{"compound": "ordered SnTe₀.₂₅S₁.₇₅", "space_group": "P3m1", "method": "HSE06+D3(BJ)", "computed band gap [eV]": 1.48}
{"compound": "Sn₂NbPbO₆", "space_group": "P4mm", "system": "on the lattice of Sn2TiPbO6", "method": "LDA", "computed band gap [eV]": 0.00}
{"compound": "Hf₂SnSSe₅", "space_group": "P3m1", "method": "r2SCAN0", "computed band gap [eV]": 1.98}
{"compound": "ordered Pb₂SnSe₂.₅Te₀.₅", "space_group": "P3m1", "system": "+2.4% shear strain between [1-100] and [11-20]", "method": "HSE06", "computed band gap [eV]": 0.19}
{"compound": "C₆H₆N₄O₂", "space_group": "P1̄", "system": "+2% biaxial strain in the (100) plane", "method": "LDA", "computed band gap [eV]": 2.17}
{"compound": "ScPtCo₂", "space_group": "P4/mmm", "system": "spins up-up-down-down", "method": "HSE06", "computed band gap [eV]": 0.00}
{"compound": "InGa₂AuP₄", "space_group": "P4̄2m", "method": "HSE06", "computed band gap [eV]": 0.00}
{"compound": "Fe₆SiC₂F₆", "space_group": "P3̄1m", "system": "on the lattice of Ti6SiC2F6", "method": "HSE06", "computed band gap [eV]": 0.00}
{"compound": "CoCu7", "space_group": "Fm-3m", "method": "MS1", "remark": "not the ground state", "computed band gap [eV]": 0.00}
{"compound": "Cd5Se4Te", "space_group": "R3m", "lab value": "CdSe0.8Te0.2 (alloy, P63mc): band gap 1.56 eV (film, optical absorption)", "method": "GW (G0W0 from r2SCAN)", "computed band gap [eV]": 0.99}
{"compound": "ordered SbP₀.₅As₁.₅Ga", "space_group": "F4̄3m", "method": "r²SCAN", "computed band gap [eV]": 0.00}
{"compound": "MgTiN2", "space_group": "I-42d", "method": "DD-RSH-CAM", "computed band gap [eV]": 3.81}
{"compound": "FeBi2", "space_group": "I4/mcm", "system": "spins up-down-up-down", "method": "PBEsol", "computed band gap [eV]": 0.00}
{"compound": "CaH₂", "space_group": "P4₂/mnm", "method": "mBJ", "computed band gap [eV]": 4.71}
{"compound": "RbYbO₂", "space_group": "R3̄m", "method": "DD-RSH-CAM", "remark": "4f levels left out", "computed band gap [eV]": 6.69}
{"compound": "TiVIr₆", "space_group": "P6̄m2", "system": "at 10 GPa", "method": "HSE06", "computed band gap [eV]": 0.00}
{"compound": "CoTiO3", "space_group": "R-3", "lab value": "band gap 2.28 eV", "method": "r²SCAN", "remark": "not the ground state; doubtful: the run may have ended in a false, metastable or unconverged electronic or spin state", "computed band gap [eV]": 0.00}
{"compound": "orthorhombic BaSiO₃", "system": "at 3 GPa", "method": "HSE06", "computed band gap [eV]": 6.55}
{"compound": "FeCo₃Pd", "space_group": "P1", "system": "P1 order", "method": "PBEsol", "computed band gap [eV]": 0.00}
{"compound": "PtNiGeSi", "space_group": "P4mm", "method": "LDA", "computed band gap [eV]": 0.00}
{"compound": "KHgNO₃Cl₂", "space_group": "P6₃/mmc", "method": "optB88-vdW", "computed band gap [eV]": 3.26}
{"compound": "B2 PdCu", "space_group": "Pm3̄m", "lab value": "band gap 0 eV (metallic, no gap)", "method": "HSE06", "computed band gap [eV]": 0.00}
{"compound": "MgLi₅Mn₃Ni₃", "space_group": "Imm2", "method": "HISS", "computed band gap [eV]": 0.00}
{"compound": "ordered PbGe₀.₂₅Si₁.₇₅", "space_group": "P3m1", "system": "at 8 GPa", "method": "HSE06", "computed band gap [eV]": 0.00}
{"compound": "Mg2NaAlSe4", "space_group": "I-42m", "system": "on the lattice of Mg2AgAlSe4", "method": "PBE0", "computed band gap [eV]": 4.43}
{"compound": "Cu₂ZnSnSSe₃", "space_group": "P1", "lab value": "Cu2ZnSn(S0.25Se0.75)4 (alloy, kesterite, I-4): optical gap 1.1 eV (film, solar cell absorber, S/(S+Se) ratio by EDS, external quantum efficiency)", "method": "r2SCAN0", "computed band gap [eV]": 1.79}
{"compound": "SnGe5Se5Te", "space_group": "P2/m", "method": "LDA", "computed band gap [eV]": 0.00}
{"compound": "BeZn₄Se₅", "space_group": "I4̄", "method": "DD-r2SCANH", "computed band gap [eV]": 3.12}
{"compound": "AlAsO₄", "space_group": "C222₁", "method": "LDA", "computed band gap [eV]": 4.14}
{"compound": "Cu₂In₄AsPSe₄", "space_group": "C222", "method": "HSE06", "computed band gap [eV]": 0.64}
{"compound": "LaAuSe₂", "space_group": "Pc", "system": "on the lattice of LaAuS2", "method": "MS2", "remark": "doubtful: a control may not isolate what it is meant to, or may not be quite as described", "computed band gap [eV]": 1.56}
{"compound": "In2AlB2N5", "space_group": "R3m", "method": "HSE06", "computed band gap [eV]": 1.77}